HfSnSSe3, 2D sheet, -1.5% biaxial strain in its plane
functional: PET-OMat-S (machine-learned potential)
strain energy: 4.129 meV atom⁻¹
mean in-plane 2D stress (positive = tensile): -1.107 N/m

CdZnTe2 in R3m, -1% uniaxial strain along [11-20]
functional: MACE-MPA-0 (machine-learned potential)
V/N: 33.1 Å³ per atom

ilmenite-type lithium metaarsenate, +1.6% biaxial strain in the (0001) plane, other dimensions held
functional: HSE06@PBE
theoretical E_g^dir: 5.197 eV

rock-salt indium(III) arsenide, +0.8% uniaxial strain along [110]
functional: DFT (PBEsol)
V/N: 22.7 Å³ per atom
measured: unstrained InAs (F-43m): volume = 27.79 Å³/atom (diffraction)